| compound | space group | functional | result | experiment |
|---|---|---|---|---|
| In5Ag2Mg4 | No. 10 | DFT-r2SCAN | net moment 0.00 μB/atom | - |
| SiTe | No. 36 | HSE06+D3 | computed least direct gap 1.26 eV; density 4.89 g/cm³; energy above competing phases 40 meV/atom | - |
| HgPd3Sr4 | No. 25 | the Boltzmann equation for a metal (on r²SCAN's electron-phonon coupling, with PBEsol's spin-orbit correction) | mean free path of electrons at 300 K in r2SCAN, with any correction for spin-orbit coupling 12.6 nm; phonon-limited resistivity at 300 K in r2SCAN, with any correction for spin-orbit coupling 27.10 μΩ cm; resistivity at 300 K of a square wire 8 nm wide in r2SCAN, with any correction for spin-orbit coupling 36.5 μΩ cm; Drude lifetime of the electrons at 300 K in r2SCAN, with any correction for spin-orbit coupling 20.4 fs; ratio of the highest to the lowest resistivity by direction 2.01; phonon-limited resistivity at 300 K along the best direction 19.64 μΩ cm | - |
| RuCaSi2 | No. 11 | DFT-r2SCAN | shear modulus 58 GPa; Young's modulus 148 GPa | - |
| Ga5Mn2Sc | No. 139 | DFT-r2SCAN | largest atomic moment 3.40 μB; magnetisation 0.00 T; size of the spin polarisation at Fermi level 0.00 %; lead of parallel spins over the best other order -13 meV per magnetic atom | - |
| Ag3PS4 | No. 31 | DFT-HSE06 | computed least direct gap 2.21 eV; computed band gap with spin-orbit coupling 2.20 eV; density 4.56 g/cm³; energy above competing phases -30 meV/atom | band gap 2.43 eV (powder, diffuse reflectance) |
| full-Heusler MnNi2Sb | - | DFT-PBEsol | density 9.20 g/cm³; energy above competing phases 122 meV/atom; states at Fermi level 0.54 per eV per atom | - |
| Al2CuAgTe4 (132) surface | No. 82 | r²SCAN+rVV10 | surface energy 0.60 J/m2 | - |